Calculated properties

| compound | symmetry | case | theory | remark | result | experiment |
|---|---|---|---|---|---|---|
| MoHf3C2N2 | P4mm | - | PW91 | - | near-Fermi-level density of states (DOS, window half-width ≈ 0.2 eV) 0.412 states/eV per atom | - |
| AlCu | P-6m2 | uniaxial strain ε = -2.25% along [0001] | rVV10 | - | lowest Γ-point phonon frequency excluding acoustic modes (imaginary reported as negative) 181.3 cm^-1 | - |
| Pb4SSe2Te | Cm | - | DFT (PBEsol) | - | ΔHf -0.5 eV/atom | - |
| SnSSe | - | sheet | MS2 | - | electron affinity χ 5.2 eV | - |
| ordered W0.5Mo0.5O2 | P-6m2 | - | DFT (PBEsol) | - | calculated band gap 0.4 eV | - |
| Pb2Cd3ZnSe6 | P4/mmm | at 2 GPa | DFT-LDA | - | calculated band gap 0.0 eV | - |
| AlFe2Mn | R-3m | under biaxial strain of +1% in the (11-20) plane | SevenNet-l3i5+D3(BJ) (machine-learned potential) | - | E_strained − E_unstrained 2.430 meV/atom; ⟨σ∥⟩ (tension positive) 3.435 GPa | - |
| PdCoMn | I4mm | - | DFT (PBE) | - | cell volume per atom 13 Å³ per atom | - |
| SnGe7S2Se6 | Pm | - | PBE0@PBE | - | calculated smallest direct gap 1.847 eV | - |
| BiMg14LiO16 | P4/mmm | (001) plane strained biaxially by +2%, remaining dimensions unchanged | DFT (PBEsol) | - | E_strained − E_unstrained 7.789 meV/atom; ⟨σ∥⟩ (tension positive) 6.320 GPa | - |
| molybdenum diselenide (MoSe2) | - | 2D form | TPSS | - | lowest Γ-point phonon frequency excluding acoustic modes (imaginary reported as negative) 165.1 cm^-1 | - |
| Cd2Ba3As4 | C2/m | uniaxial strain ε = -2.4% along [010] | PBE+D3 | - | calculated band gap 0.0 eV | - |
| CSiO4 | F-43m | - | DFT (PBEsol) | - | cell volume per atom 13 Å³ per atom | - |
| Mg2Cd2SiGeO8 | Imm2 | - | DFT (PBE) | doubtful: it includes the strain energy of another functional's geometry | ΔHf -1.9 eV/atom | - |
| cubic K3Bi | Fm-3m | - | hybrid DFT (HSE06) | - | calculated band gap 0.8 eV | - |
| chromium(III) chloride (CrCl3) | - | 2D form | DFT (r2SCAN) | - | valence band maximum below the vacuum level 7.4 eV | - |
| chalcopyrite AgAlSe2 | I-42d | - | HSE06@PBE | - | calculated band gap 2.1 eV | band gap 2.55 eV |
| portlandite CaH2O2 | - | under biaxial strain of +1.5% in the (0001) plane | PBE+D3(BJ) | - | cell parameter a 3.642 angstrom; cell parameter along the c axis 4.717 angstrom; density ρ 2.271 g/cm^3; average nearest-neighbor distance ⟨dNN⟩ 1.256 angstrom; strain along the (0001) plane normal -0.832 % | unstrained CaH2O2 (P-3m1): density 2.24 g/cm³ (293 K); unstrained CaH2O2 (portlandite (CdI2 type), P-3m1): a = 3.593, c = 4.909 Å (299 K, X-ray diffraction) |
| TiPt3Si3Ge | Pm | +1% uniaxial strain along [010] | DFT (PBE) | - | near-Fermi-level density of states (DOS, window half-width ≈ 0.2 eV) 0.544 states/eV per atom | - |
| Al2AgTi | P4/mmm | - | EAM (force field) | doubtful: it relaxed to a cell whose proportions differ from the given one's by over 8% | elastic stiffness c44 27.73 GPa; ν_VRH 0.378; longitudinal sound speed in the polycrystalline material 4.734 km/s; polycrystalline transverse sound velocity 2.098 km/s; Debye characteristic temperature from elastic data 272.8 K | - |
| defect chalcopyrite cadmium gallium telluride | I-4 | - | DFT (r2SCAN) | - | conduction-band effective mass 0.14 m_e | - |
| RuMo | P-6m2 | (0001) plane strained biaxially by -3.6%, remaining dimensions unchanged | DFT (PBEsol) | - | average nearest-neighbor distance ⟨dNN⟩ 2.641 angstrom; smallest first-neighbour distance of molybdenum 2.641 angstrom; d_max from Mo to its first coordination shell 2.678 angstrom | - |
| TiCuRbN2 | P-4m2 | - | GW (G₀W₀@LDA) | - | calculated smallest direct gap 1.922 eV | - |
| Heusler AlNi2Mn | - | uniaxial strain ε = +3% along [001] | DFT (PBE) | - | near-Fermi-level density of states (DOS, window half-width ≈ 0.2 eV) 0.688 states/eV per atom; Fermi velocity averaged over the Fermi surface 4.093 10⁵ m/s; spin polarisation near the Fermi level -35.17 %; max. atomic spin moment ms 3.182 Bohr magnetons | - |